DFT results

Task: estimate the GGA-PBEsol result for Al5C3N (P6_3/mmc, No. 194) (uniaxial strain ε = +2% along [0001]).
Answer: volume 11.3 A^3/atom
In the lab, unstrained Al5C3N (P63mc) shows a volume of 11.22 Å³/atom (diffraction).

Q: What does GFN1-xTB (tight binding) give for SnSi11 (Cm, No. 8)?
A: The polycrystalline longitudinal sound velocity is 7.295 km s⁻¹, the transverse wave speed cT in a polycrystalline solid is 4.036 km s⁻¹ and the Debye characteristic temperature from elastic data is 473.2 K.